Computed values

| crystal | space group | case | functional | result | experimental value |
|---|---|---|---|---|---|
| aluminium nitride | No. 216 | - | RPBE | cell volume per atom 11 Å3/atom | AlN (P63mc): volume 10.43 Å³/atom (diffraction) |
| Mo2S3Se | P3m1 | -3% uniaxial strain along [0001], other dimensions held | PBE+D2 | hole effective mass (harmonic mean over directions) 0.641 m_0 | - |
| Fe₂PtNi | No. 139 | - | PET-OMat-S (machine-learned potential) | lowest optical phonon frequency at Γ (imaginary shown as negative) 155.9 1/cm | - |
| InAl3O6 | Pm | - | PBE | cell volume per atom 11 Å3/atom | - |